hexagonal ILiO<sub>3</sub>; r2SCAN+rVV10; enthalpy of formation -1.05 eV per atom [experimental value: formation enthalpy = -120.31 kcal/mol (298 K)]
Heusler Co2FeGe in Fm-3m; BLYP; enthalpy of formation -0.02 eV per atom [experimental value: formation enthalpy = -46.39 kJ/mol (powder, 298 K, high-temperature direct synthesis calorimetry)]
Gd4GaSbS9 in Aea2; r2SCAN+rVV10; enthalpy of formation -1.81 eV per atom
Ba<sub>3</sub>Se<sub>9</sub>Ta<sub>2</sub> in P2<sub>1</sub>/c; B3LYP (remark: it relaxed far from the starting structure); enthalpy of formation -1.50 eV per atom
cristobalite-like BO<sub>4</sub>P; revTPSS; enthalpy of formation -2.30 eV per atom
BFe<sub>14</sub>Y<sub>2</sub> in P4<sub>2</sub>/mnm; r2SCAN meta-GGA; enthalpy of formation -0.09 eV per atom
SbO2 in Pna21; HSEsol; enthalpy of formation -1.43 eV per atom [experimental value: formation enthalpy = -907.5 kJ/mol for Sb2O4 (cervantite, 298.15 K)]
zinc-blende BeTe; r2SCAN meta-GGA; enthalpy of formation -0.47 eV per atom